Computed values

| Crystal | Space group | Case | Method | Computed largest energy gap near the Fermi level [eV] | Computed HOMO-LUMO gap [eV] | expt. |
|---|---|---|---|---|---|---|
| tetragonal magnesium monoxide (MgO) | P4₂/mnm | - | HSE06@PBE | 5.218 | 5.218 | MgO (rock-salt, Fm-3m): band gap 7.8 eV (approximate) |
| cubic MnRh₂O₄ | Fd3̄m | neutral vacancy on the Rh sublattice, 28-atom cell | r²SCANh | 0.861 | 0.000 | - |
| BiSb₃Se₂Te₄ | - | neutral vacancy on the Te sublattice (site 1 of 4) in a sheet, 20-atom cell | GGA-PBE | 0.419 | 0.419 | - |
| alpha-LiGaO2 | R-3m | neutral Li-on-Ga antisite, 28-atom cell | LDA | 4.426 | 0.000 | undoped LiGaO2 (Pna21): band gap 5.6 eV (powder, optical band gap) |
| GaAl5N6 | P31m | - | GGA-PBE | 3.622 | 3.622 | - |
| trigonal elemental selenium (Se) | P3₁21 | - | r²SCAN+D4 | 0.663 | 0.663 | band gap 1.8 eV (hexagonal selenium, quoted experimental value) |
| monoclinic Al₂PAs | Pm | - | SCAN | 1.620 | 1.620 | - |
| monoclinic NaCoZr₂F₁₁ | C2/m | O replacing F (site 5 of 5), 9.09% O | GGA-PBEsol | 2.679 | 0.000 | - |